hexagonal gallium aluminum nitride GaAlN2 (P-6m2, No. 187) by PBEsol -> calculated band gap 1.87 eV
rhombohedral zirconium titanium nitride ZrTiN2 (R-3m, No. 166), +1.6% biaxial strain in the (0001) plane by PBE -> volume 11.1 Å³/atom
Cu3Au-type SnPt3, -2.25% biaxial strain in the (110) plane, other dimensions held by PET-OMAD-S (machine-learned potential) (remark: without LO-TO splitting) -> highest zone-center phonon 197 cm-1
WTaS2Se2, sheet by PBEsol (remark: doubtful) -> work function 5.39 eV
rock salt carborundum, +3% biaxial strain in the (001) plane by PET-MAD-S 1.6 (machine-learned potential) -> energy relative to the unstrained cell 20.34 meV/atom, mean in-plane stress, positive in tension 12.33 GPa
rhombohedral copper lead phosphide Cu4PbP10 (R3m, No. 160) by HSEsol -> calculated band gap 0.93 eV
hexagonal MoTaSe2Te2 (P-6m2, No. 187), +2.4% biaxial strain in the (0001) plane by SCAN -> density of states within about 0.2 eV of the Fermi level 0.590 states/eV per atom
hexagonal indium tin nitride InSn2N (P63/mmc, No. 194) by PBE -> lattice constant a 3.333 Å, lattice constant c 17.88 Å, density 7.074 g/cm³, mean distance to the nearest neighbour 2.660 Å
TiSi5N8 (I-4) by GFN1-xTB (tight binding) (remark: without LO-TO splitting) -> highest zone-center phonon 796 cm-1
tetragonal BiPrSe2Cl2 (P4mm, No. 99) by PBE+D3(BJ) -> formation energy -1.42 eV/atom
C, sheet, -1.5% uniaxial strain along a shortest lattice vector by GFN1-xTB (tight binding) -> lowest optical phonon at the zone centre (negative if imaginary) 760.4 cm⁻¹
SnSeTe, sheet by optB88-vdW -> density of states within about 0.2 eV of the Fermi level 0.740 states/eV per atom
hexagonal molybdenum zirconium telluride MoZrTe4 (P-6m2, No. 187) by optB88-vdW -> density of states within about 0.2 eV of the Fermi level 0.253 states/eV per atom
rhombohedral BiSnSbTe4 (R3m, No. 160) by r²SCAN+SOC -> density of states within about 0.2 eV of the Fermi level 0.249 states/eV per atom
tetragonal PbSiS4 (I-4, No. 82), at 1.5 GPa by rev-vdW-DF2 -> volume 24.2 Å³/atom
monoclinic cadmium mercury zinc sulfide Cd3HgZnS5 (Cm, No. 8) by PBEsol -> bulk modulus 64 GPa
WMoTe4 (P-6m2), +1% biaxial strain in the (0001) plane by rev-vdW-DF2 -> strain normal to the (0001) plane -0.536 %
hexagonal AlB5P6 (P-62m, No. 189) by PBE+D4 -> calculated band gap 0.00 eV
cadmium dichloride, sheet by PBE0@PBE -> calculated smallest direct gap 6.171 eV
hexagonal zirconium molybdenum nitride ZrMo2N3 (P6322, No. 182), +2.4% biaxial strain in the (11-20) plane by PBE -> density of states within about 0.4 eV of the Fermi level 0.397 states/eV per atom
trigonal HgZn5Se2Te4 (P3m1, No. 156) by HSE06 -> calculated band gap 0.52 eV
In4P2AsSb (R3m) by r2SCAN -> lowest optical phonon at the zone centre (negative if imaginary) 32.22 cm⁻¹
BC8 elemental silicon, +1.5% biaxial strain in the (001) plane by PBE -> lowest optical phonon at the zone centre (negative if imaginary) 156.8 cm⁻¹
Sr2HfSnO6 (I4/m) by r2SCAN (remark: doubtful: it includes the strain energy of another functional's geometry) -> energy relative to the P4/mmm structure -31.93 meV/atom
WMo3S8 (Pmm2) by PBE+D3(BJ) -> formation energy -0.99 eV/atom
tetragonal ZrCr2CN2 (I4mm, No. 107), -2.4% biaxial strain in the (001) plane by r2SCAN -> lattice constant a 3.023 Å, lattice constant c 13.18 Å, density 6.487 g/cm³, mean distance to the nearest neighbour 2.069 Å, shortest distance from Cr to its first shell of neighbours 1.986 Å, longest distance from Cr to its first shell of neighbours 2.230 Å
LiNbO3-type FeInO3, +2% biaxial strain in the (11-20) plane by r2SCAN (remark: not the ground state) -> lattice constant a 5.361 Å, lattice constant c 14.41 Å, density 6.189 g/cm³, mean distance to the nearest neighbour 1.977 Å, shortest distance from O to its first shell of neighbours 1.931 Å, longest distance from O to its first shell of neighbours 2.278 Å
hexagonal molybdenum vanadium sulfide MoVS4 (P-6m2, No. 187), +3% biaxial strain in the (0001) plane by LDA -> magnetic moment 0.10 μB/atom
breithauptite (nickel monoantimonide) (P63/mmc, No. 194), -1% biaxial strain in the (0001) plane by PET-MAD-S 1.6 (machine-learned potential) -> lowest optical phonon at the zone centre (negative if imaginary) 137.7 cm⁻¹
monoclinic Y2GeSiO7 (Cm, No. 8), +3% uniaxial strain along [001] by PBE -> energy relative to the unstrained cell 4.273 meV/atom, uniaxial stress, positive in tension 3.428 GPa
wurtzite GaN (P63mc) by LDA -> volume 11.1 Å³/atom [measured: volume = 11.52 Å³/atom (diffraction)]
Pb2ScNbO6 (Amm2), +1.5% uniaxial strain along [100], other dimensions held by PBEsol (remark: doubtful) -> electron effective mass 0.98 m_e